Crystal	Space group	System	observed	Functional	Remark	Theoretical E_gap [eV]
C6H4CuN5	P-1	-	-	GW (G₀W₀@r2SCAN)	-	3.34
AgPdMoO5	C2/c	-	-	DFT-HSE06	-	0.32
MnGa2SbO8	Cmmm	-	-	DFT-HSE06	-	0.71
sulvanite copper niobium selenide	-	-	band gap = 2.13 eV (optical)	GW (G₀W₀@r2SCAN)	-	2.32
Cs2NaPa3S8	R3m	-	-	DFT-HSE06	-	0.28
thorium oxide telluride	P4/nmm	geometry optimized with r2SCAN	optical gap = 1.45 eV (at an unstated temperature, by optical absorption, on a single crystal)	G₀W₀@PBE	it relaxed far from the starting structure	1.69
Ba5Sr2	C2/m	-	-	DFT-r2SCAN	-	0.00
La4O4Se3	Amm2	-	band gap = 1.9 eV (powder, diffuse reflectance)	GW (G₀W₀@r2SCAN)	-	2.62
AgSbS	Pnma	-	-	GW (G₀W₀@HSE06)	-	1.10
La3CuO2S3	Pnma	on the r2SCAN structure	-	G₀W₀@r2SCAN, plus r2SCAN's shift by spin-orbit coupling	-	2.06
Cr3S4	Fd-3m	-	-	DFT-HSE06	-	0.20
MnPdF6	R-3	-	-	DFT-HSE06	-	3.33